Calculated properties

Calculations on ordered Sr₀.₅Ca₀.₅O (space group P4/mmm) with PBEsol ΔSCF, scaled to measurement yield an estimated energy of the first Ce³⁺ 4f–5d absorption band of 2.72 eV.
Calculations on Li₄Sr₃Si₂N₆ (space group C2/m) with r2SCAN+U ΔSCF, scaled to measurement yield an estimated energy of the first Ce³⁺ 4f–5d absorption band of 1.75 eV.
With r2SCAN+U ΔSCF, scaled to measurement, we obtain for LiCa₂Mg₂AlN₄ (space group P-1) an estimated energy of the first Ce³⁺ 4f–5d absorption band of 1.85 eV.
With PBEsol ΔSCF, scaled to measurement, we obtain for CaZn(CO₃)₂ (space group P-4n2) an estimated energy of the first Ce³⁺ 4f–5d absorption band of 3.28 eV.
Calculations on LiCaMgSiN₃ (space group C2/m) with PBEsol ΔSCF, scaled to measurement yield an estimated energy of the first Ce³⁺ 4f–5d absorption band of 2.47 eV.
With r2SCAN+U ΔSCF, scaled to measurement, we obtain for NaLi₂Gd₂AlSi₂O₈F₄ (space group Ibca) an estimated energy of the first Ce³⁺ 4f–5d absorption band of 2.84 eV.
Calculations on Ca₂Si₅N₈ (space group Cc) with r2SCAN+U ΔSCF, scaled to measurement yield an estimated energy of the first Ce³⁺ 4f–5d absorption band of 3.02 eV.
With r2SCAN+U ΔSCF, scaled to measurement, we obtain for NaLi₂SrCaPN₄ (space group P2₁) (site: Sr) an estimated energy of the first Ce³⁺ 4f–5d absorption band of 2.52 eV.
With r2SCAN+U ΔSCF, scaled to measurement, we obtain for Li4Ca3Si2N6 (space group C2/m) an estimated energy of the first Ce³⁺ 4f–5d absorption band of 1.68 eV.
With PBEsol ΔSCF, scaled to measurement, we obtain for CsYSiS₄ (space group P2₁2₁2₁) an estimated energy of the first Ce³⁺ 4f–5d absorption band of 2.96 eV.
Calculations on LiYGaPN₄ (space group I-4) with PBEsol ΔSCF, scaled to measurement yield an estimated energy of the first Ce³⁺ 4f–5d absorption band of 2.86 eV.
Calculations on YAl(BO₃)₂ (space group R-3) with r2SCAN+U ΔSCF, scaled to measurement yield an estimated energy of the first Ce³⁺ 4f–5d absorption band of 3.82 eV.
Calculations on Li₂SrSiO₄ (space group I-42m) with r2SCAN+U ΔSCF, scaled to measurement yield an estimated energy of the first Ce³⁺ 4f–5d absorption band of 3.51 eV.
Calculations on Ba₂TiO₄ (space group P2₁/c) with r2SCAN+U ΔSCF, scaled to measurement yield an estimated energy of the first Ce³⁺ 4f–5d absorption band of 3.44 eV.
With r2SCAN+U ΔSCF, scaled to measurement, we obtain for LiSr₂Mg₂AlN₄ (space group P1) an estimated energy of the first Ce³⁺ 4f–5d absorption band of 2.00 eV.
With r2SCAN+U ΔSCF, scaled to measurement, we obtain for Ba₂LuHfHO₅ (space group P4/mmm) an estimated energy of the first Ce³⁺ 4f–5d absorption band of 1.89 eV.
Calculations on thortveitite-type Y₂Si₂O₇ with r2SCAN+U ΔSCF, scaled to measurement yield an estimated energy of the first Ce³⁺ 4f–5d absorption band of 3.52 eV.
Calculations on SrCaBN₂H (space group Pnma) with PBEsol ΔSCF, scaled to measurement yield an estimated energy of the first Ce³⁺ 4f–5d absorption band of 2.34 eV.
With r2SCAN+U ΔSCF, scaled to measurement, we obtain for SrAl2S4 (space group C2/c) an estimated energy of the first Ce³⁺ 4f–5d absorption band of 3.02 eV.
Calculations on LiBa₄Lu₃H₆O₆ (space group Im-3m) with r2SCAN+U ΔSCF, scaled to measurement yield an estimated energy of the first Ce³⁺ 4f–5d absorption band of 2.09 eV.
With r2SCAN+U ΔSCF, scaled to measurement, we obtain for BaInI3 (space group Pnma) an estimated energy of the first Ce³⁺ 4f–5d absorption band of 2.92 eV.
Calculations on NaY₂Al₃Hf₂O₁₂ (space group I4₁/acd) with r2SCAN+U ΔSCF, scaled to measurement yield an estimated energy of the first Ce³⁺ 4f–5d absorption band of 3.07 eV.
With PBEsol ΔSCF, scaled to measurement, we obtain for GdO(OH) (space group P2₁/m) an estimated energy of the first Ce³⁺ 4f–5d absorption band of 3.24 eV.
With r2SCAN+U ΔSCF, scaled to measurement, we obtain for LiGd₂SiB₃O₁₀ (space group P2₁) an estimated energy of the first Ce³⁺ 4f–5d absorption band of 3.42 eV.